Simulation summary

With PBEsol, we obtain for Zn₂Rh₃Zr (P3̄m1) a bulk modulus of 195 GPa.

With PBEsol, we obtain for a (110) surface slab of CuSc₂Y (film thickness ~8 Å, plane indexed on the ordered lattice, Li replacing the outermost Sc atoms) a density of states within about 0.2 eV of the Fermi level of 1.172 states/eV per atom.

With LDA, we obtain for a super-Cmcm InSb(110) slab (d_slab = 8.7 Å) (remark: doubtful: it includes the strain energy of another functional's geometry) a surface energy of 0.7 J/m².

Calculations on Ge substituting for Si (site 3 of 3) in Ti3MoSi4 (Cmc21) (6.25% Ge) with LDA yield a density of states within about 0.4 eV of the Fermi level of 0.594 states/eV per atom.

Calculations on Ga_Cd (next to 3 S and 1 Se) in Cd₆S₄SeTe (P1) (on 1 of 24 sublattice sites) with r2SCAN yield a substitution energy of 1.1 eV.

With vdW-DF2, we obtain for a Ga₂Ni₃Mn(101̄0) slab (P3̄m1) (d_slab = 10.5 Å) a net magnetic moment of 0.6 μB per atom.

Calculations on a Sn₃Mn₂O₈(110) slab (C2/m) (d_slab = 10.5 Å) with r2SCAN yield an ionization potential of 5.7 eV.

Calculations on an AlAu₂(001) slab (Pnma) (d_slab = 4.4 Å) with LDA yield a work function of 4.8 eV.

With MVS, we obtain for Hg_Li in ilmenite NbLiO₃ (on 1 of 8 sublattice sites) a net spin moment of the cell of 0.998 μB and a largest spin moment on one atom of 0.298 μB.

Calculations on a (110) surface slab of Al₂NiIr₂Ru₃ (ca. 8 Å thick, in the ordered crystal's own setting) with PBEsol yield a density of states within about 0.2 eV of the Fermi level of 1.035 states/eV per atom.

Calculations on a (10-10) film of MgYAl (about 9 Å thick, with Sc for the outermost Y) with PBEsol yield a mean distance to the nearest neighbour of 2.892 Å, a height between the outermost atoms of 7.221 Å and a distance from a replaced site to the nearest atom of the rest of the film of 2.758 Å.

Calculations on CuRb₅Sb₂ (R3̄m) with r2SCAN yield a mean electron effective mass of 0.21 electron masses.

With MACE-MPA-0 (machine-learned potential), we obtain for Laᵢ× in La₂MgGe₂ (P4/mbm) (30-atom supercell, elemental reference states) a formation energy of 2.6 eV.

Calculations on AgBa₂O₃ (Immm) with HISS yield a bulk modulus of 91 GPa.

Calculations on LiTiRhPb (F-43m) with PBEsol yield a volume of 16 Å³ per atom.

Calculations on Cl_Br (3-fold site) in Rb₂PoBr₆ (I4/m) (on 1 of 24 sublattice sites) with HSE06 yield a lattice constant a of 7.769 Å, a lattice constant c of 11.43 Å, a mean distance from the doped site to its nearest neighbour of 2.611 Å and a change in volume per atom of -0.536 %.

Calculations on an AlGaSb₂(110) slab (I4̄2d) (d_slab = 17.4 Å) with r2SCAN yield a surface energy of 0.6 J/m².

With LAK, we obtain for Si_N (site 5 of 8) in Al₇InN₈ (Pm) (on 1 of 16 sublattice sites) (remark: doubtful: it includes the strain energy of another functional's geometry) a substitution energy of 9.0 eV.

With PET-OMat-S (machine-learned potential), we obtain for the (11-20) surface of RhCoPt2 (R-3m) (8.1 Å film) a surface energy of 2.3 J/m².

With r2SCAN, we obtain for Va_Al× (site 3 of 3) in Al₆Ga₂Sr (P4/mmm) (calculated in a cell of 36 atoms) a mean outward shift of the defect site's first shell of neighbours of -0.061 Å and a largest shift of a host atom of 0.178 Å.

Calculations on Va_O× (site 2 of 3) in a sheet of As₂O₃ (calculated in a cell of 20 atoms) with r2SCAN+rVV10 yield a theoretical widest gap near the Fermi level of 2.947 eV and a theoretical gap between filled and empty levels of 2.947 eV.

With HSE06, we obtain for an YLaSbO₂(100) slab (I4mm) (d_slab = 9.8 Å) (remark: doubtful: it includes the strain energy of another functional's geometry) a surface energy of 0.8 J/m².

Calculations on LaSiO₃F (P6̄2m) with r2SCAN yield a volume of 14 Å³ per atom. In experiments on LaSiO3F (P-62c), the volume is 13.15 Å³/atom (diffraction).

Calculations on BaMnFeP2 (I-4m2) with LDA yield a density of states within about 0.4 eV of the Fermi level of 0.941 states/eV per atom, a spin polarisation near the Fermi level of -17.70 % and a largest spin moment on one atom of 0.415 μB.

Calculations on a NiHf₂Si₂(010) slab (C2/m) (d_slab = 5.8 Å) with r2SCAN+rVV10 yield a surface energy of 2.8 J/m².

With r2SCAN, we obtain for Ta_Mo in MoV₇ (R3̄m) (on 1 of 4 sublattice sites) a lattice constant a of 8.467 Å, a lattice constant c of 10.54 Å, a mean distance from the doped site to its 14 nearest neighbours of 2.805 Å and a change in volume per atom of 0.698 %.

Calculations on Pt₂Ir₄Mo₅W (Pmm2) with r2SCAN yield a lattice constant a of 2.750 Å, a lattice constant b of 4.450 Å and a lattice constant c of 14.59 Å.

With OFR2, we obtain for Sc substituting for Hf in HfRuGa5 (P4/mmm) (1 in 4) a density of states within about 0.4 eV of the Fermi level of 0.346 states/eV per atom.

With PBEsol, we obtain for a Co₃Cr(111) slab (Pm3̄m) (d_slab = 6.0 Å) (remark: doubtful) a net magnetic moment of 0.3 μB per atom.

With r2SCAN, we obtain for Ta_Nb× (site 4 of 5) in RhNb₁₄Ta (P4/mmm) (calculated in a cell of 32 atoms) a density of states within about 0.4 eV of the Fermi level of 1.110 states/eV per atom.

Calculations on Fe3Al2Si (P63/mmc) with HSE06 yield a density of states within about 0.4 eV of the Fermi level of 0.273 states/eV per atom, a spin polarisation near the Fermi level of -9.58 % and a largest spin moment on one atom of 2.352 μB.

With PBEsol+DMFT, we obtain for Mn₆ScGe₆ (P6/mmm) a largest lasting moment of a d shell in the paramagnet of 1.816 μB and a largest instantaneous moment of a d shell of 2.563 μB.